First-principles data

Within HSE06@PBE, hexagonal HfSiC2 (P6_3mc) (-2.25% biaxial strain in the (0001) plane) is found to have a theoretical smallest direct gap of 1.361 eV.

Ti6GaAs (P-6m2) (+2% biaxial strain in the (0001) plane) was studied in PBEsol, where its density of states within about 0.2 eV of the Fermi level equals 0.910 states/eV per atom and its mean in-plane stress, positive in tension equals 4.714 GPa.

Within PW91, tetragonal calcium copper oxide CaCuO2 (P4/mmm) (+3.6% biaxial strain in the (001) plane) is found to have a volume of 12.8 Å³ per atom.

orthorhombic platinum nickel silicide PtNiSi2 (Pmc2_1) (+1% uniaxial strain along [010]) was studied in PBE, where its longest distance from Pt to its first shell of neighbours equals 2.842 Å and its mean transverse strain equals -0.322 %.

monoclinic indium scandium aluminum nitride InSc3AlN5 (Cm) was studied in vdW-DF, where its hole mass (harmonic mean over directions) equals 0.689 m_e.

In the lab, unstrained SrFe0.5Ni0.5O3 (alloy, Pm-3m) shows a saturation moment per atom of 0.36 μB (5 K, SQUID magnetometry). Within PBE, tetragonal strontium iron nickel oxide Sr2FeNiO6 (P4/mmm) (+2.25% shear strain between [001] and [100]) (remark: doubtful) is found to have a net magnetic moment of 0.38 μB per atom.

Within PBEsol, orthorhombic TaW2 intermetallic (Fmmm) (+2% uniaxial strain along [100], other dimensions held) is found to have a mean distance to the nearest neighbour of 2.746 Å, a shortest distance from Ta to its first shell of neighbours of 2.788 Å and a longest distance from Ta to its first shell of neighbours of 2.801 Å.

cubic Li3Zn intermetallic (Fm-3m) was studied in PBE+D3, where its density of states within about 0.2 eV of the Fermi level equals 0.435 states/eV per atom, its mean Fermi velocity equals 7.720 10⁵ m/s, its shear modulus (Hill average) equals 9.14 GPa, its Young's modulus (Hill average) equals 24.08 GPa, its elastic constant C11 equals 25.66 GPa and its elastic constant C12 equals 20.25 GPa.

Within PBE, hexagonal Ca2Cl3Br (P-6m2) is found to have an elastic constant C33 of 104.6 GPa and an elastic constant C44 of 4.52 GPa.

Within PBE+U, rhombohedral cesium manganese oxide CsMn2O3 (R-3m) is found to have a net magnetic moment of 1.33 μB per atom.

Measurements on InBr (Cmcm) find a smallest direct gap of 2.33 eV (2 K, polarised reflection). Within HSE06@PBE, orthorhombic indium bromide InBr (Cmcm) is found to have a theoretical smallest direct gap of 1.910 eV.

Measurements on BeNi (Pm-3m) find a = 2.616 Å (CsCl type) and a density of 6.252 g/cm³ (X-ray density). cubic BeNi intermetallic (Pm-3m) was studied in PBEsol, where its lattice constant a equals 2.584 Å, its density equals 6.519 g/cm³, its mean distance to the nearest neighbour equals 2.237 Å, its shortest distance from Be to its first shell of neighbours equals 2.237 Å and its longest distance from Be to its first shell of neighbours equals 2.237 Å.

cubic cobalt gallium nitride Co3GaN (Pm-3m) was studied in r2SCAN, where its net magnetic moment equals 0.64 μB per atom.

Experimentally, V (bcc, Im-3m) at ambient pressure has a melting point of 1920 °C. Within PBEsol, body-centered cubic V (at 10 GPa) is found to have a density of states within about 0.2 eV of the Fermi level of 1.627 states/eV per atom, a mean Fermi velocity of 4.310 10⁵ m/s and a melting point of 2448 K.

Experiment gives LiAlO2 (P41212) a formation enthalpy of -1190 kJ/mol (298 K, Kubaschewski's thermochemical tables). hexagonal lithium aluminum oxide LiAlO2 (P6_3/mmc) was studied in vdW-DF-C09, where its formation energy equals -2.69 eV per atom.

Within LAK, rhombohedral titanium vanadium carbide Ti4VC5 (R-3m) is found to have a density of states within about 0.2 eV of the Fermi level of 0.235 states/eV per atom.

Within PBE+D3(BJ), InAl3N4 (Cm) is found to have a theoretical smallest direct gap of 2.273 eV.

Within PBE, orthorhombic Pb2GeSi5 (Cmm2) (on the lattice of Sn2GeSi5) is found to have a density of states within about 0.2 eV of the Fermi level of 0.062 states/eV per atom.

Within PBEsol+D3(BJ), Ga4PAs2Sb (Pm) (-3.6% biaxial strain in the (001) plane, other dimensions held) is found to have a theoretical smallest direct gap of 0.163 eV.

Within r2SCAN, tetragonal strontium nitride SrN2 (I4/mmm) is found to have a density of states within about 0.2 eV of the Fermi level of 0.501 states/eV per atom and a mean Fermi velocity of 5.217 10⁵ m/s.

Within rev-vdW-DF2, hexagonal tantalum aluminum carbide Ta4AlC3 (P6_3/mmc) (remark: doubtful: it includes the strain energy of another functional's geometry) is found to have a formation energy of -0.65 eV per atom.

Within PBE, rhombohedral cesium potassium bromide CsKBr2 (R-3m) (at 2 GPa) is found to have a volume of 38.6 Å³ per atom.

Within PBE, monoclinic scandium indium nitride Sc3InN4 (C2/m) (C2/m order with 42% unlike pairs) (remark: doubtful: it includes the strain energy of another functional's geometry) is found to have an energy relative to the C2/m order with 46% unlike pairs of -10.61 meV/atom.

Within LDA, orthorhombic zirconium hafnium silicide ZrHf3Si4 (Cmc2_1) (Cmc21 order with 40% unlike pairs) is found to have a density of states within about 0.4 eV of the Fermi level of 0.285 states/eV per atom.